Simulation summary

ZrSiC2 [#156]
functional: DFT (LDA)
calculated band gap: 0.7 eV

K2Ge2CS [P3m1]
functional: DFT-PBE
calculated band gap: 0.0 eV

hexagonal molybdenum monophosphide, +1.2% isotropic strain within the (0001) plane
functional: PET-OMat-S (machine-learned potential)
remark: without LO-TO splitting
maximum zone-center phonon frequency (no LO-TO splitting): 396 cm⁻¹
observed: unstrained MoP (P-6m2): highest zone-centre phonon = 409 cm⁻¹ (single crystal, Raman at room temperature)

MnCoNiAl [#99], shear strain of +1.5% between the [110] and [001] directions
functional: DFT-PBEsol
DOS near E_F (about ±0.2 eV): 0.510 states/eV per atom
near-E_F spin polarization: 35.00 %
maximum local spin moment: 3.026 μ_B
E_strained − E_unstrained: 1.094 meV/atom
shear stress: 2.043 GPa